crystal & symmetry & system & theory & remark & result & experiment \\
\hline
Co3Ni5 & No. 119 & lattice parameters set to Rh3Ni5 values & MACE-MPA-0 (machine-learned potential) & - & bulk modulus B_0 113 GPa & - \\
U2Ni3Al & P63/mmc & +0.8% uniaxial strain along [11-20] & PBEsol & - & average transverse strain -0.243 % & - \\
Au7AgPdSn3 & No. 44 & - & PBEsol & - & ΔE_f -0.13 eV per atom & - \\
Nb2Ti3V4 & No. 164 & - & r2SCAN & - & ρ_calc 6.306 g cm⁻³; mean nearest-neighbour (NN) spacing 2.379 angstrom; unit cell dimension a 4.659 angstrom; c-axis length 7.469 angstrom; mean distance between the vanadium site and the 8 closest atoms 2.718 angstrom & - \\
Sc3In5 & No. 65 & - & MACE-MPA-0 (machine-learned potential) & - & polycrystalline shear modulus in the Voigt-Reuss-Hill approximation 27.29 GPa; aggregate Young's modulus Y (VRH) 70.46 GPa; Poisson's ratio from the Hill-averaged bulk and shear moduli 0.291; speed of sound (longitudinal, polycrystalline) 3.815 km/s; isotropic aggregate V_S 2.071 km/s; Debye temperature Θ_D from the average sound velocity 241.4 K & - \\
Eu3SnZnTe5 & No. 160 & - & PBEsol & - & unit cell dimension a 4.399 angstrom; c-axis length 54.51 angstrom; ρ_calc 6.969 g cm⁻³; mean nearest-neighbour (NN) spacing 3.097 angstrom; minimum first-shell distance around Zn 2.940 angstrom; longest Zn–X distance (X = first-shell neighbor) 2.947 angstrom & - \\
ScNbZr6 & No. 187 & - & PET-OMat-S (machine-learned potential) & - & polycrystalline shear modulus in the Voigt-Reuss-Hill approximation 34.19 GPa; aggregate Young's modulus Y (VRH) 91.26 GPa; C11 136.1 GPa; C12 68.73 GPa; C13 62.51 GPa; C33 171.9 GPa & - \\
ordered Cd0.25Zn0.75S0.5Te0.5 & No. 160 & - & HSE06 & - & calculated min. direct gap 0.721 eV & - \\
RbLiZrF6 & No. 149 & - & PBEsol & doubtful & hole effective mass (harmonic mean over directions) 5.603 m₀ & - \\
Mg2AgAu3Hg10 & No. 8 & - & r2SCAN & - & mean distance between the mercury site and the 12 closest atoms 3.298 angstrom & - \\
RuPt2CoGe2 & No. 187 & - & PBEsol & - & ΔE_f -0.17 eV per atom & - \\
Y3Ni2MnAl3 & No. 189 & ε_biax = -2.25% in the (0001) plane, all other strains zero & MS-B86bl & - & total magnetic moment per atom 0.36 μB/atom & - \\
EuZnIn & No. 44 & ε_biax = +1.6% in the (001) plane & PBEsol & - & total magnetic moment per atom 2.33 μB/atom & unstrained EuZnIn (alloy, Imma): saturation moment per atom 2.333 μB (in a saturating field, 5 K, magnetisation) \\
NaH6PO6 & P212121 & - & r2SCAN & - & unit cell dimension a 6.558 angstrom; cell parameter along the b axis 7.185 angstrom; c-axis length 11.25 angstrom; ρ_calc 1.955 g cm⁻³; mean nearest-neighbour (NN) spacing 1.197 angstrom; minimum first-shell distance around Na 2.312 angstrom & a = 6.606, b = 7.275, c = 11.384 Å (diffraction, on the paper's own axes), density 1.91 g/cm³ (orthorhombic, 298 K) \\
TaNTe & P4/nmm & on the lattice of UNTe & rVV10 & - & density of states N(E) averaged over approximately E_F ± 0.2 eV 0.497 states/eV per atom & - \\
octafluoronaphthalene (C10F8) & - & at a pressure of 1 GPa & TM & - & calculated bandgap 3.07 eV & - \\
Bi3TiAl2O9 & No. 164 & - & PBEsol & - & ΔE_f -2.13 eV per atom & - \\
Pb4ZnS5 & No. 166 & - & HSE06 & - & ΔE_f -0.52 eV per atom & - \\
HfNiC2 & No. 129 & - & WC & - & cell volume per atom 9.9 Å3/atom & - \\
La3Y2ScO9 & No. 156 & - & PBEsol & - & calculated bandgap 3.15 eV & - \\
Ge2Bi2Se5 & - & sheet, -0.5% biaxial strain in its plane & LDA & - & electron affinity χ 5.00 eV & - \\
HfTiGe2O8 & C2/m & - & revTPSS & - & calculated min. direct gap 1.600 eV & - \\
SiF4 & No. 15 & ε_biax = +2% in the (001) plane & vdW-DF-C09 & doubtful & hole effective mass (harmonic mean over directions) 5.849 m₀ & - \\
LiNbRuGe & No. 216 & - & PBEsol & - & min. optical phonon freq. at Γ (imag. as negative) 194.3 cm⁻¹; mean electronic dielectric constant ε_∞ 25.12; orientationally averaged refractive index in the long-wavelength limit 5.012; Δn (n_e − n_o) 0.000 & - \\